1. Ga2AlSbAs2 (I-4m2): LDA lowest zone-center optical phonon frequency (negative if imaginary) 58.48 cm^-1
2. VS2, 2D slab, constrained to the WS2 lattice: HSE06 maximum local spin moment 1.053 μB
3. C15 ZrMo2: MACE-MPA-0 (machine-learned potential) formation enthalpy -0.14 eV per atom [measured: formation enthalpy = -17.4 kJ/mol (powder, high-temperature direct synthesis calorimetry)]
4. SiO2 (C222_1), -2% equibiaxial strain in (001): PBE cell volume per atom 15.1 A^3/atom [measured: unstrained SiO2 (C2221): volume = 15.08 Å³/atom (diffraction)]
5. ordered In0.75Ga0.25Se, 2D slab: HSE06@PBE calculated minimum direct energy gap 2.541 eV
6. Pt2PbSi (Pmc2_1): PET-MAD-S 1.6 (machine-learned potential) lowest zone-center optical phonon frequency (negative if imaginary) 42.74 cm^-1
7. trigonal Se, [11-20] axis strained uniaxially by -1.6%: PBE+D4 elastic strain energy 0.539 meV per atom, tension-positive uniaxial stress -0.418 GPa
8. CrMoN2 (Pmm2), -1.5% equibiaxial strain in (001): vdW-DF-cx cell volume per atom 8.8 A^3/atom
9. MoTa2VO8 (Cm): HSEsol maximum local spin moment 1.692 μB
10. Sn5MgO6 (P4mm), +0.75% biaxial strain in the (001) plane: r2SCAN+D3(BJ) cell parameter a 3.849 Å, c-axis lattice parameter 14.13 Å, density ρ 5.663 g/cm3, mean nearest-neighbour distance 2.162 Å, min. Sn–1NN distance 2.207 Å, maximum distance from Sn to its first-shell neighbors 2.254 Å
11. AuAlSe2, 2D slab, +1.5% equibiaxial in-plane strain: rSCAN (remark: doubtful) conduction band minimum below the vacuum level 4.74 eV
12. Cu2CoAuP2 (Pmn21): revPBE calculated energy band gap 0.00 eV
13. ordered W0.5Mo0.5 (R-3m), under an applied pressure of 9 GPa: PBEsol relative change in volume ΔV/V0 -3.065 %
14. AgAlSSe (R3m): revPBE+D3(BJ) (remark: doubtful) c44 4.86 GPa, isotropic Poisson ratio (VRH) 0.436, vL (polycrystal) 3.914 km/s, transverse acoustic velocity vT in polycrystalline form 1.316 km/s, Debye temperature ΘD from the average sound velocity 157.5 K
15. H2CdO2 (P-3m1): LDA calculated minimum direct energy gap 1.977 eV
16. Sr2HfRuO6 (I4/m): PBEsol density ρ 7.216 g/cm3, mean nearest-neighbour distance 2.108 Å, cell parameter a 5.613 Å, c-axis lattice parameter 8.047 Å, average nearest-neighbor distance at the 6-coordinate Hf site 2.048 Å
17. Ta4MoC5 (R-3m), +1.5% biaxial strain parallel to (10-10), zero out-of-plane strain: CHGNet 0.3.0 (machine-learned potential) elastic strain energy 8.446 meV per atom, average in-plane stress (σxx + σyy)/2 (tensile > 0) 7.596 GPa
18. ordered Sn0.25Si0.75 (P3m1), [1-100] axis strained uniaxially by +3.6%: PBEsol elastic strain energy 10.40 meV per atom, tension-positive uniaxial stress 3.840 GPa
19. GdCrBi3 (Pbcm): PBE+U formation enthalpy -0.19 eV per atom
20. Sr2WO4 (I4/mmm), under an applied pressure of 6 GPa: r2SCAN+rVV10 electronic density of states near the Fermi level (within about 0.2 eV) 0.285 states/eV per atom
21. γ-MoC (P-6m2), under an applied pressure of 12 GPa: RPBE calculated energy band gap 0.00 eV [measured: MoC (NaCl type, Fm-3m) at ambient pressure: band gap = 0 eV (a metal, no gap)]
22. CdBr2, 2D slab: rSCAN valence band maximum below the vacuum level 7.67 eV
23. TiSiO4 (Cmmm): r2SCAN me* 0.90 m_e
24. Ag3VF8 (Cmcm): PBE+U cell parameter a 7.091 Å, length of lattice vector b 14.93 Å, c-axis lattice parameter 7.244 Å